Fe2CuGe2 (space group No. 51)
functional: DFT (r2SCAN)
volume: 13.5 A^3/atom
experimental value: volume = 13.39 Å³/atom (diffraction)

Hf4PdAg (space group No. 123)
functional: r²SCAN+rVV10
volume: 19.6 A^3/atom

BaTiTeO6 (space group P-31c)
functional: DFT (r2SCAN)
volume: 15.1 A^3/atom

Ti16Sn3VO40 (space group No. 1)
functional: DFT (r2SCAN)
volume: 10.7 A^3/atom

half-Heusler ScNiSb (space group No. 216)
functional: r²SCAN+rVV10
volume: 18.5 A^3/atom

Ag2SnTe2S (space group Cmc21)
functional: r²SCAN+rVV10
volume: 29.6 A^3/atom

RbAlO2 (rubidium aluminate) (space group No. 227)
functional: DFT (r2SCAN)
volume: 16.1 A^3/atom
experimental value: volume = 15.47 Å³/atom (diffraction)

BiGeTe3 (space group No. 148)
functional: DFT (r2SCAN)
volume: 35.8 A^3/atom